Task: estimate the r²SCAN+U result for Be2V(PO4)2 (space group P-3c1).
Answer: compression modulus 138 GPa

Q: What does r²SCAN+rVV10 give for the Mg4Si2O7(OH)2·H2O(110) surface (space group Imm2, no. 44)?
A: The surface energy is 0.8 J/m^2.

Q: What does r²SCAN give for NbSiO4 (space group C2, no. 5)?
A: The mean atomic volume is 12 A^3/atom.

Q: What does r²SCAN+U+rVV10 give for Co5TeO7 (space group P2_1, no. 4)?
A: The heat of formation is -1.2 eV/atom.

Q: What does r²SCAN+rVV10 give for GeSiS (space group P2, no. 3)?
A: The density is 3.42 g/cc, the E_hull (compound itself excluded from the hull) is 148 meV atom⁻¹ and the cohesive energy (E_coh) is 4.21 eV/atom.

Task: estimate the r²SCAN result for Mn2CoGa (space group Cmcm).
Answer: net spin moment 2.1 μB per atom
When Mn2CoGa (F-43m) is measured, the saturation moment per atom is 0.5125 μB (polycrystal, 5 K, SQUID VSM magnetisation).

Q: What does diffusion Monte Carlo on cohesion (with LDA's fixed nodes) give for Ba2OTe (space group P4/nmm)?
A: The DMC cohesive energy is 4.69 eV/atom.

Q: What does r²SCAN+rVV10 give for CuHfTaTe5 (space group P2_1/m, no. 11)?
A: The mean atomic volume is 26 A^3/atom.